{"compound": "TiV3C3", "space_group": "R3m", "system": "-1.5% biaxial strain in the (0001) plane", "method": "DFT (r2SCAN)", "cell parameter a [Å]": 2.926, "lattice constant c [Å]": 28.43, "density [g cm⁻³]": 5.595, "mean nearest-neighbour distance [Å]": 2.034, "shortest center-to-vertex distance in the V coordination polyhedron [Å]": 1.972, "maximum first-shell bond length around vanadium [Å]": 2.105}
{"compound": "Y2ScAlO6", "space_group": "R-3", "system": "-0.8% uniaxial strain along [0001]", "method": "DFT (PBEsol)", "cell parameter a [Å]": 5.472, "lattice constant c [Å]": 12.94, "density [g cm⁻³]": 5.134, "mean nearest-neighbour distance [Å]": 1.981, "shortest center-to-vertex distance in the Sc coordination polyhedron [Å]": 2.071, "maximum first-shell bond length around scandium [Å]": 2.071}
{"compound": "CoCu", "space_group": "P-3m1, No. 164", "method": "DFT (PBEsol)", "cell parameter a [Å]": 2.477, "lattice constant c [Å]": 12.24, "density [g cm⁻³]": 9.379, "mean nearest-neighbour distance [Å]": 2.450, "shortest center-to-vertex distance in the Co coordination polyhedron [Å]": 2.423, "maximum first-shell bond length around cobalt [Å]": 2.522}
{"compound": "EuNiCd4", "space_group": "Cmcm", "method": "PBE+U", "cell parameter a [Å]": 4.401, "cell length b [Å]": 16.71, "lattice constant c [Å]": 7.631}
{"compound": "Ba3Ge2Si2", "space_group": "Immm", "method": "DFT (r2SCAN)", "cell parameter a [Å]": 4.192, "cell length b [Å]": 5.092, "lattice constant c [Å]": 19.25, "density [g cm⁻³]": 4.958, "mean nearest-neighbour distance [Å]": 2.884}
{"compound": "C₅H₄N₂Se₂", "space_group": "P2₁/m, No. 11", "system": "external pressure of 0.5 GPa", "method": "r2SCAN+D3(BJ)", "cell parameter a [Å]": 6.701, "cell length b [Å]": 5.592, "lattice constant c [Å]": 8.179, "density [g cm⁻³]": 2.781, "mean nearest-neighbour distance [Å]": 1.258, "shortest center-to-vertex distance in the Se coordination polyhedron [Å]": 1.849}
{"compound": "Cu3Co5O8", "space_group": "C2/m", "method": "PBE+U", "cell parameter a [Å]": 11.12, "cell length b [Å]": 5.806, "lattice constant c [Å]": 5.769, "lattice angle β of the conventional cell [degrees]": 119.5}
{"compound": "ReMoVSe5Te", "space_group": "Cm", "method": "HSE06+D3", "cell parameter a [Å]": 16.41, "cell length b [Å]": 3.276, "lattice constant c [Å]": 7.719, "density [g cm⁻³]": 7.582, "mean nearest-neighbour distance [Å]": 2.488, "lattice angle β of the conventional cell [degrees]": 115.4}
{"compound": "Ca₆SnSiO₂", "space_group": "P4/mmm, No. 123", "method": "DFT (r2SCAN)", "cell parameter a [Å]": 6.744, "lattice constant c [Å]": 4.763, "density [g cm⁻³]": 3.214, "mean nearest-neighbour distance [Å]": 2.578, "shortest center-to-vertex distance in the Si coordination polyhedron [Å]": 3.344, "maximum first-shell bond length around silicon [Å]": 3.372}
{"compound": "TiSn₂NbSe₈", "space_group": "P3m1, No. 156", "method": "r2SCAN+D3(BJ)", "cell parameter a [Å]": 3.683, "lattice constant c [Å]": 24.68, "density [g cm⁻³]": 5.785, "mean nearest-neighbour distance [Å]": 2.640, "shortest center-to-vertex distance in the Se coordination polyhedron [Å]": 2.578, "maximum first-shell bond length around selenium [Å]": 2.674}
{"compound": "hexagonal MoP", "system": "+1% (11-20) biaxial strain", "expt.": "unstrained MoP (P-6m2): density 7.2 g/cm³ (X-ray); unstrained MoP (hP2, P-6m2): a = 3.23 Å", "method": "DFT (r2SCAN)", "cell parameter a [Å]": 3.254, "lattice constant c [Å]": 3.213, "density [g cm⁻³]": 7.218, "mean nearest-neighbour distance [Å]": 2.463, "shortest center-to-vertex distance in the P coordination polyhedron [Å]": 2.463, "maximum first-shell bond length around phosphorus [Å]": 2.472}
{"compound": "β-PbO", "system": "under uniaxial strain of +1% in the [010] direction", "expt.": "PbO (Pbcm): a = 5.876 Å (diffraction, on the paper's own axes); unstrained PbO (β, orthorhombic (massicot), Pbcm): density 9.6 g/cm³", "method": "r2SCAN+rVV10", "cell parameter a [Å]": 5.914, "cell length b [Å]": 5.557, "lattice constant c [Å]": 4.709, "density [g cm⁻³]": 9.581, "mean nearest-neighbour distance [Å]": 2.234, "shortest center-to-vertex distance in the O coordination polyhedron [Å]": 2.234}
{"compound": "Ba3SrNb2O9", "space_group": "P63/mmc", "system": "+1% biaxial strain in the (0001) plane", "expt.": "unstrained Ba3SrNb2O9 (P63/mmc): a = 6.064, c = 15.38 Å (diffraction)", "method": "DFT (r2SCAN)", "cell parameter a [Å]": 6.082, "lattice constant c [Å]": 15.77, "density [g cm⁻³]": 5.455, "mean nearest-neighbour distance [Å]": 2.163, "shortest center-to-vertex distance in the Nb coordination polyhedron [Å]": 1.878, "maximum first-shell bond length around niobium [Å]": 1.878}
{"compound": "Sn2ZrPbO6", "space_group": "P4mm", "system": "at 2.5 GPa", "method": "hybrid DFT (HSE06)", "cell parameter a [Å]": 4.091, "lattice constant c [Å]": 8.258, "density [g cm⁻³]": 7.590, "mean nearest-neighbour distance [Å]": 2.116, "shortest center-to-vertex distance in the Zr coordination polyhedron [Å]": 1.988, "maximum first-shell bond length around zirconium [Å]": 2.180}
{"compound": "WV2S4Se2", "space_group": "P3m1", "method": "r2SCAN+D3(BJ)", "cell parameter a [Å]": 3.217, "lattice constant c [Å]": 19.10, "density [g cm⁻³]": 5.548, "mean nearest-neighbour distance [Å]": 2.416}
{"compound": "HfSi₅N₈", "space_group": "I-4, No. 82", "method": "hybrid DFT (HSE06)", "cell parameter a [Å]": 6.648, "lattice constant c [Å]": 6.576, "density [g cm⁻³]": 4.925, "mean nearest-neighbour distance [Å]": 1.751, "shortest center-to-vertex distance in the N coordination polyhedron [Å]": 1.702, "maximum first-shell bond length around nitrogen [Å]": 1.807}
{"compound": "Sr₂NiO₄", "space_group": "I4/mmm, No. 139", "system": "spin-restricted", "method": "DFT (PBEsol)", "cell parameter a [Å]": 3.785, "lattice constant c [Å]": 12.26, "density [g cm⁻³]": 5.633, "mean nearest-neighbour distance [Å]": 2.066}
{"compound": "La₄As₂SbBi", "space_group": "P2/m, No. 10", "method": "DFT (r2SCAN)", "cell parameter a [Å]": 7.816, "cell length b [Å]": 4.513, "lattice constant c [Å]": 7.872, "density [g cm⁻³]": 6.566, "mean nearest-neighbour distance [Å]": 3.161, "lattice angle β of the conventional cell [degrees]": 109.3}
{"compound": "MgVF₆", "space_group": "C2/m, No. 12", "system": "-2% (100) biaxial strain", "method": "DFT (r2SCAN)", "cell parameter a [Å]": 17.18, "cell length b [Å]": 5.338, "lattice constant c [Å]": 7.348, "density [g cm⁻³]": 3.091, "mean nearest-neighbour distance [Å]": 1.820, "shortest center-to-vertex distance in the F coordination polyhedron [Å]": 1.758}
{"compound": "MgZnO₂", "space_group": "I-42d, No. 122", "system": "+1.5% (001) biaxial strain", "method": "DFT (PBEsol)", "cell parameter a [Å]": 4.610, "lattice constant c [Å]": 8.983, "density [g cm⁻³]": 4.233, "mean nearest-neighbour distance [Å]": 1.976, "shortest center-to-vertex distance in the O coordination polyhedron [Å]": 1.973, "maximum first-shell bond length around oxygen [Å]": 1.985}
{"compound": "NiPt₃", "space_group": "P4/nmm, No. 129", "method": "DFT (PBEsol)", "cell parameter a [Å]": 2.738, "lattice constant c [Å]": 14.83, "density [g cm⁻³]": 19.24, "mean nearest-neighbour distance [Å]": 2.616}
{"compound": "Ru₅NiSi₆", "space_group": "C2/m, No. 12", "system": "under uniaxial strain of +2% in the [010] direction", "method": "DFT (r2SCAN)", "cell parameter a [Å]": 12.17, "cell length b [Å]": 4.198, "lattice constant c [Å]": 7.042, "density [g cm⁻³]": 8.234, "mean nearest-neighbour distance [Å]": 2.470, "shortest center-to-vertex distance in the Ni coordination polyhedron [Å]": 2.448}
{"compound": "Sr₉Cd₄Bi₉", "space_group": "Pbam, No. 55", "system": "+1% (010) biaxial strain", "expt.": "unstrained Sr9Cd4Bi9 (Ca9Mn4Bi9 type, Pbam): density 6.8 g/cm³ (X-ray diffraction)", "method": "DFT (r2SCAN)", "cell parameter a [Å]": 13.49, "cell length b [Å]": 23.40, "lattice constant c [Å]": 4.961, "density [g cm⁻³]": 6.614, "mean nearest-neighbour distance [Å]": 3.168, "shortest center-to-vertex distance in the Cd coordination polyhedron [Å]": 2.929}
{"compound": "W2VS4Se2", "space_group": "P3m1", "system": "no spin", "method": "rev-vdW-DF2", "cell parameter a [Å]": 3.204, "lattice constant c [Å]": 19.30, "density [g cm⁻³]": 6.821, "mean nearest-neighbour distance [Å]": 2.436}
{"compound": "Mo₄IrRhCu₂", "space_group": "P4/mmm, No. 123", "system": "-3% (001) biaxial strain", "method": "DFT (r2SCAN)", "cell parameter a [Å]": 3.604, "lattice constant c [Å]": 8.429, "density [g cm⁻³]": 12.22, "mean nearest-neighbour distance [Å]": 2.549, "shortest center-to-vertex distance in the Rh coordination polyhedron [Å]": 2.549, "maximum first-shell bond length around rhodium [Å]": 2.772}
{"compound": "Fe₂B", "space_group": "I4/mcm, No. 140", "system": "external pressure of 3 GPa", "expt.": "Fe2B (I4/mcm) at ambient pressure: a = 5.11 Å; Fe2B (tetragonal, I4/mcm) at ambient pressure: density 7.3 g/cm³", "method": "DFT (PBEsol)", "cell parameter a [Å]": 4.970, "lattice constant c [Å]": 4.137, "density [g cm⁻³]": 7.962, "mean nearest-neighbour distance [Å]": 2.106, "shortest center-to-vertex distance in the B coordination polyhedron [Å]": 2.069, "maximum first-shell bond length around boron [Å]": 2.125}
{"compound": "SrTiO3", "space_group": "I4/m", "system": "+2% biaxial strain in the (001) plane", "expt.": "unstrained SrTiO3 (perovskite, Pm-3m): density 5.12 g/cm³ (from unit-cell volume)", "method": "DFT (PBEsol)", "cell parameter a [Å]": 12.46, "lattice constant c [Å]": 3.683, "density [g cm⁻³]": 4.266, "mean nearest-neighbour distance [Å]": 1.936, "shortest center-to-vertex distance in the Ti coordination polyhedron [Å]": 1.795, "maximum first-shell bond length around titanium [Å]": 1.923}
{"compound": "B19 TiPt", "expt.": "a = 4.59 Å (powder, X-ray diffraction, on the paper's own axes)", "method": "DFT (r2SCAN)", "cell parameter a [Å]": 4.607, "cell length b [Å]": 2.764, "lattice constant c [Å]": 4.853, "density [g cm⁻³]": 13.05, "mean nearest-neighbour distance [Å]": 2.742, "shortest interatomic distance involving Pt [Å]": 2.742}
{"compound": "MgHgS₂", "space_group": "Cm, No. 8", "system": "-1% (001) biaxial strain", "method": "hybrid DFT (HSE06)", "cell parameter a [Å]": 13.46, "cell length b [Å]": 4.074, "lattice constant c [Å]": 7.116, "density [g cm⁻³]": 4.987, "mean nearest-neighbour distance [Å]": 2.470, "shortest center-to-vertex distance in the Hg coordination polyhedron [Å]": 2.554}
{"compound": "Ga₂S₂Te", "space_group": "I4₁md, No. 109", "method": "hybrid DFT (HSE06)", "cell parameter a [Å]": 7.149, "lattice constant c [Å]": 10.27, "density [g cm⁻³]": 4.192, "mean nearest-neighbour distance [Å]": 2.351, "shortest center-to-vertex distance in the Ga coordination polyhedron [Å]": 2.298, "maximum first-shell bond length around gallium [Å]": 2.560}
{"compound": "MgLuPd₄In₂", "space_group": "R-3m, No. 166", "system": "under uniaxial strain of -0.75% in the [0001] direction", "method": "DFT (r2SCAN)", "cell parameter a [Å]": 4.658, "lattice constant c [Å]": 22.44, "density [g cm⁻³]": 10.10, "mean nearest-neighbour distance [Å]": 2.757, "shortest center-to-vertex distance in the Pd coordination polyhedron [Å]": 2.740, "maximum first-shell bond length around palladium [Å]": 3.351}
{"compound": "Nb₃VSe₁₀", "space_group": "Pm, No. 6", "system": "-1% (001) biaxial strain", "method": "r2SCAN+D3(BJ)", "cell parameter a [Å]": 8.054, "cell length b [Å]": 4.860, "lattice constant c [Å]": 9.085, "density [g cm⁻³]": 5.229, "mean nearest-neighbour distance [Å]": 2.366, "shortest center-to-vertex distance in the Nb coordination polyhedron [Å]": 2.276}